DFT results

Mg5Cu3 (space group Cmmm) was studied in HSE06, where its volume equals 17.3 Å³/atom.
Ba2SSe (space group R3m) (using the Sr2SSe cell parameters) was studied in r²SCAN, where its theoretical smallest direct gap equals 2.435 eV.
Pb7Sn3 (space group C2/m) (+2% biaxial strain parallel to (001)) was studied in PBEsol, where its lowest optical phonon at the zone centre (negative if imaginary) equals 22.16 cm⁻¹.
FrCdCl3 (space group Pm-3m) was studied in SG4, where its static permittivity equals 11.7.
rhombohedral LaAlO3 (space group R-3c) ([1-100]–[11-20] shear strain: +0.75%) was studied in HSE06 (remark: doubtful: the cell may not be fully relaxed), where its theoretical band gap equals 5.18 eV. In experiments on unstrained LaAlO3 (perovskite, R-3c), the band gap is 5.6 eV.
Within r2SCANh, ScAuGe (space group F-43m) (+1.6% uniaxial deformation along [111]) is found to have a theoretical smallest direct gap of 1.226 eV.
Mg3V2O8 (space group Cmce) was studied in HSE06, where its theoretical band gap equals 4.96 eV. Measurements on it find an optical gap of 3.85 eV (fundamental absorption boundary, optical absorption).
Within PBEsol, Fe5Ga (space group C2/m) (+0.8% uniaxial deformation along [010]) is found to have a density of states within about 0.2 eV of the Fermi level of 0.657 states/eV per atom, a spin polarisation near the Fermi level of 6.81 %, a largest spin moment on one atom of 2.289 μB, an energy relative to the unstrained cell of 0.469 meV/atom and a uniaxial stress, positive in tension of 1.835 GPa.
Within r²SCAN, AgInGeO4 (space group I-4) is found to have a density of 5.197 g/cm³, a mean distance to the nearest neighbour of 1.885 Å, a lattice constant a of 5.429 Å, a lattice constant c of 7.790 Å and a mean distance from the In site to its 4 nearest neighbours of 2.051 Å.
Within PET-OMAD-S (machine-learned potential), Hg4Zn3Se2Te5 (space group R3m) (+1.6% biaxial strain parallel to (11-20)) (remark: without LO-TO splitting) is found to have a top optical phonon of 205 cm-1.
V5Cu (space group Cmmm) was studied in MVS, where its density of states within about 0.2 eV of the Fermi level equals 1.020 states/eV per atom.
MgTaRh2 (space group P4/mmm) was studied in PBEsol (remark: without LO-TO splitting), where its top optical phonon equals 290 cm-1.
Within r²SCAN, BaAg5 (space group P6/mmm) is found to have a volume of 22.7 Å³/atom. Experimentally, it has a volume of 21.94 Å³/atom (diffraction).
Ga4PAs3 (space group P3m1) was studied in PET-OMat-S (machine-learned potential), where its mean lattice thermal conductivity at 300 K equals 25.46 W/(m K), its lattice thermal conductivity across the c axis at 300 K equals 27.68 W/(m K), its lattice thermal conductivity along the c axis at 300 K equals 21.03 W/(m K) and its mean lattice thermal conductivity at 300 K with a single isotope of each element equals 25.94 W/(m K).
Mg3Cd2Se5 (space group I-4m2) was studied in HSE06, where its lowest optical phonon at the zone centre (negative if imaginary) equals 41.17 cm⁻¹.
RuIr (space group P4/mmm) was studied in PET-OMAD-S (machine-learned potential), where its volume equals 13.7 Å³/atom.
CsVI3 (space group P63/mmc) was studied in PBEsol (remark: not the ground state), where its volume equals 37.4 Å³/atom. Experiment gives it a volume of 38.72 Å³/atom (diffraction).
CdZn4Se4Te (space group R3m) was studied in PBEsol, where its theoretical band gap equals 0.00 eV.
Within MACE-MPA-0 (machine-learned potential), Ta6BSi2 (space group P-62m) (remark: without LO-TO splitting) is found to have a top optical phonon of 428 cm-1.
Within vdW-DF3-opt1, H2BiSbS4 (space group Cm) is found to have a highest zone-centre vibration of the computed cell of 2474 cm⁻¹.
Pt3Pd5 (space group R-3m) was studied in EAM (force field), where its shear modulus (Hill average) equals 63.57 GPa, its Young's modulus (Hill average) equals 176.2 GPa, its elastic constant C11 equals 361.4 GPa, its elastic constant C12 equals 217.4 GPa, its elastic constant C13 equals 199.0 GPa and its elastic constant C33 equals 358.7 GPa.
SiC2P4 (space group Pn-3m) was studied in r2SCAN+SOC, where its density of states within about 0.4 eV of the Fermi level equals 0.541 states/eV per atom.
Within PET-OMAD-S (machine-learned potential), CdHg4S5 (space group I-4) is found to have a lowest optical phonon at the zone centre (negative if imaginary) of 24.88 cm⁻¹.
MnFeB2 (space group Amm2) (+3% biaxial strain parallel to (001)) was studied in HISS, where its net moment equals 1.42 μB/atom. Experiment gives unstrained MnFeB2 (alloy, Pnma) a saturation moment per atom of 0.6816 μB (magnetometry).